compound; space group; case; method; remark; result; measured
S2SeZn3; P3m1, trigonal; -1.5% biaxial strain in the (0001) plane; DFT (PBEsol); -; perpendicular strain ε_⊥ along the (0001) normal 0.976 %; -
Cd4P6ICl; C2; -; r2SCAN meta-GGA; -; "minimum first-shell distance around P 2.186 Å; longest P bond length in the first coordination shell 2.197 Å"; -
D019 Fe3Sn; P6_3/mmc, hexagonal; spins alternating (0001) planes; DFT (PBE); -; cell volume per atom 13.8 Å³/atom; Fe3Sn (P63/mmc): volume = 13.98 Å³/atom (diffraction)
Nb2O10TaV; P-4, tetragonal; -3.6% biaxial strain in the (001) plane; HSE06 hybrid DFT; -; computed minimum direct band gap 3.793 eV; -
BeF4Ge; Pnma, orthorhombic; -; rev-vdW-DF2; doubtful; harmonic mean of the directional hole effective masses 3.491 m₀; -
scandium orthoaluminate; R-3c, rhombohedral; at 5 GPa; DFT-LDA; -; computed minimum direct band gap 4.009 eV; -
dibismuth triselenide; Pnma, orthorhombic; -4.5% biaxial strain in the (010) plane; DFT-LDA; -; CBM effective mass 0.21 m₀; unstrained Bi2Se3 (trigonal, R-3m): electron mass = 0.15 m_e (density-of-states)
ordered Sn0.2Si0.8C; P3m1, trigonal; -; PET-MAD-S 1.6 (machine-learned potential); -; bulk modulus B 196 GPa; -
Ga3AlP4; P3m1; -; SevenNet-l3i5 (machine-learned potential); -; cell volume per atom 20.9 Å³/atom; -
AlGa2GdO6; Cm, monoclinic; -; DFT (PBE); -; avg. NN distance at the Gd site (6 neighbors) 2.280 Å; -
InIr; Pm-3m, cubic; -; DFT (PBE); -; "unit-cell parameter a 3.257 Å; density 14.76 g/cm^3; average distance from each atom to its closest neighbor 2.820 Å; minimum first-shell distance around Ir 2.820 Å; longest Ir bond length in the first coordination shell 2.820 Å"; -
rock-salt ZnO; Fm-3m; -; rigid-ion Morse (force field); -; "longitudinal acoustic velocity (polycrystalline average) 6.784 km s⁻¹; polycrystalline transverse sound velocity 3.912 km s⁻¹; Debye temperature Θ_D from the average sound velocity 620.4 K"; "ZnO (P63mc): longitudinal speed of sound = 5.96 km/s (Voigt-Reuss-Hill average of measured elastic constants), Debye temperature = 419 K (298 K, from elastic constants, sound velocities); ZnO (wurtzite, P63mc): transverse speed of sound = 2945 m/s"